Simulation summary

Within PBE+D3(BJ), ZnMg3O4 [R-3m, no. 166] (uniaxial strain ε = +1% along [11-20]) is found to have an atomic volume of 9.5 Å³/atom.
CdLa2SiO6 [P4/mmm, no. 123] was studied in optB88-vdW (remark: doubtful), where its D(E) averaged from about 0.2 eV below to about 0.2 eV above EF equals 0.092 states/eV per atom.
MnP2FeO6 [R3] (-0.5% biaxial strain in the (0001) plane) was studied in GGA-PBE, where its largest local magnetic moment (spin contribution) equals 3.905 μB, its elastic strain energy equals 0.229 meV/atom and its mean in-plane stress σ∥ (positive = tensile) equals -0.499 GPa.
Within r2SCAN+rVV10, VGaS2Se2 [Pm, no. 6] is found to have a D(E) averaged from about 0.2 eV below to about 0.2 eV above EF of 0.403 states/eV per atom, a spin polarization near EF of 41.81 % and a largest local magnetic moment (spin contribution) of 0.859 μB.
GeSn2N4 [P2_1/m, no. 11] was studied in AM05, where its atomic volume equals 15.5 Å³/atom.
Within GGA-PBE, SnTiSr2O6 [I4/m, no. 87] is found to have a formation energy of -2.69 eV atom⁻¹.
Within vdW-DF-cx, rock-salt LaAs ((001)-plane biaxial strain: +4.5%, cell clamped out of plane) (remark: doubtful) is found to have a D(E) averaged from about 0.2 eV below to about 0.2 eV above EF of 0.090 states/eV per atom.
TaInSr2O6 [P4/mmm, no. 123] was studied in SevenNet-0+D3(BJ) (machine-learned potential), where its Hill shear modulus equals 72.30 GPa, its polycrystalline Young's modulus (Hill) equals 187.2 GPa, its elastic tensor component C11 equals 315.6 GPa, its elastic tensor component C12 equals 79.55 GPa, its elastic tensor component C13 equals 78.67 GPa and its elastic tensor component C33 equals 267.0 GPa.
Within PET-OMat-S (machine-learned potential), CoNi4Pd5 [P-6m2] is found to have a min. optical phonon freq. at Γ (imag. as negative) of 32.66 1/cm.
In experiments on RbCl (Fm-3m), the highest zone-centre phonon is 118 cm⁻¹ (film, far-infrared transmission). Within MS2, B1 RbCl (under 0.5 GPa pressure) (remark: without LO-TO splitting) is found to have an ω_max(Γ) of 124 1/cm.
W2NbTa [Pm, no. 6] was studied in WC, where its D(E) averaged from about 0.4 eV below to about 0.4 eV above EF equals 0.670 states/eV per atom.
Within vdW-DF-cx, Ge2SnTiO6 [P4/mmm, no. 123] is found to have a mh* (harmonic average over directions) of 1.387 mₑ.
CoCu [R-3m] was studied in MACE-MPA-0 (machine-learned potential) (remark: without LO-TO splitting), where its ω_max(Γ) equals 251 1/cm.
BeMgSe2 [R-3m, no. 166] was studied in GGA-PBEsol, where its elastic tensor component C33 equals 165.5 GPa and its elastic tensor component C44 equals 48.68 GPa.
Within GGA-PBEsol, Al2PAs [R3m] (+0.5% biaxial strain in the (0001) plane) is found to have a total (electronic + ionic) dielectric constant of 11.1.
CdSbS2Br [C2/m, no. 12] ([100] axis strained by +3%, remaining dimensions unchanged) was studied in r2SCAN meta-GGA (remark: without LO-TO splitting), where its ω_max(Γ) equals 330 1/cm.
Al4PAs2Sb [Pmm2, no. 25] (uniaxial strain ε = -1% along [001]) was studied in MACE-MPA-0 (machine-learned potential), where its atomic volume equals 23.9 Å³/atom.
Within DFT-LDA, CdZnTe2 [P-4m2] is found to have a formation energy of -0.25 eV atom⁻¹.
Within GGA-PBEsol, NaSbTe2 [R-3m, no. 166] is found to have a conduction-band effective mass of 0.13 mₑ.
Mg3SSe2 [P-3m1, no. 164] was studied in r2SCAN meta-GGA, where its formation energy equals -1.52 eV atom⁻¹.
When ZnTe (F-43m) is measured, the volume is 28.22 Å³/atom (diffraction). B1 ZnTe was studied in MS2, where its atomic volume equals 22.3 Å³/atom.
Within GGA-PBEsol, Zr2SiGeO8 [Pmmm, no. 47] (under biaxial strain of -0.5% in the (010) plane) is found to have a maximum first-shell Zr–neighbour separation r_max of 2.087 Å and a strain perpendicular to the (010) plane of 0.165 %.
Within r2SCAN meta-GGA, VTi2TaSi4 [Pmmm, no. 47] is found to have a D(E) averaged from about 0.2 eV below to about 0.2 eV above EF of 0.482 states/eV per atom.
Fe4Co4CN [P4/mmm] was studied in r2SCAN meta-GGA, where its total magnetic moment per atom equals 1.68 μB per atom.
As measured, InAg3 (Pm-3m) at ambient pressure has a volume of 17.79 Å³/atom (diffraction). Within CHGNet 0.3.0 (machine-learned potential), alpha′-InAg3 (under 20 GPa pressure) is found to have an atomic volume of 16.5 Å³/atom.
PtSTe [F-43m, no. 216] was studied in PW91, where its calculated band gap Eg equals 0.65 eV.
When Fe2O3 (maghemite (γ)) is measured, the saturation moment per atom is 0.486 μB (0 K). Within TPSS, Fe2O3 [R-3c, no. 167] is found to have a total magnetic moment per atom of 0.40 μB per atom.
Within SCAN, BaSb2 [Pa-3] (remark: doubtful: it includes the strain energy of another functional's geometry) is found to have a formation energy of -0.26 eV atom⁻¹.
When unstrained Pt0.5Ni0.5 (alloy, disordered fcc, Fm-3m) is measured, the band gap is 0 eV (a metal, no gap). PtNi [P-6m2, no. 187] (uniaxial strain ε = +2.4% along [0001]) was studied in DFT-LDA, where its calculated band gap Eg equals 0.00 eV.
HfCd2O4 [Pbam, no. 55] was studied in GGA-PBEsol, where its conduction-band effective mass equals 0.22 mₑ.
Experiment gives SiO2 (alpha quartz, P3121) a formation enthalpy of -910.94 kJ/mol. SiO2 [Pnma, no. 62] was studied in TPSS (remark: doubtful: it includes the strain energy of another functional's geometry), where its formation energy equals -2.73 eV atom⁻¹.
Hf2ScKO6 [Amm2, no. 38] (under 10 GPa pressure) was studied in revPBE, where its calculated band gap Eg equals 3.56 eV.